Computed values

When 6H-ZnS [No. 186] (ε_[11-20] = +1.5%, uniaxial) is calculated with GGA-PBEsol, the effective mass of electrons is 0.17 m_0. When unstrained ZnS (F-43m) is measured, the electron mass is 0.2 m_e (infrared cyclotron resonance in pulsed fields).
We ran WC on Sc$_{2}$Ru$_{3}$Co [No. 166] (ε_[0001] = +1%, uniaxial) and found that its N(E) within ~0.2 eV of E$_{F}$ is 0.915 states/eV per atom, its spin polarization near E$_{F}$ is -23.55 % and its maximum spin magnetic moment on a single atom is 0.558 Bohr magnetons.
We ran GGA-PBEsol on chalcopyrite CdGeP$_{2}$ [No. 122] (+3% equibiaxial strain in (001)) and found that its calculated E$_{gap}$ is 0.57 eV. In experiments on unstrained CdGeP2 (I-42d), the band gap is 1.8 eV.
We ran HSE on MoB [I41/amd] (-3% uniaxial strain along [001]) and found that its volume is 10.0 Å^3/atom. As measured, unstrained MoB (I41/amd) has a volume of 10.23 Å³/atom (diffraction).